DFT results

| crystal | space group | system | functional | remark | highest zone-center phonon [cm-1] | measured |
|---|---|---|---|---|---|---|
| LaBiAl2O6 | R32 | - | SevenNet-0 (machine-learned potential) | without LO-TO splitting | 713 | - |
| PtSe | - | freestanding sheet | r²SCAN | without LO-TO splitting | 215 | - |
| CuI-V | - | under uniaxial strain of +2% in the [110] direction, other dimensions fixed | PBE+D3(BJ) | without LO-TO splitting | 155 | unstrained CuI (F-43m): highest zone-centre phonon 133 cm⁻¹ (single crystal, 80 K, Raman) |
| Na2SrCdSb2 | Pmc2_1 | - | PET-MAD-S 1.6 (machine-learned potential) | without LO-TO splitting | 196 | - |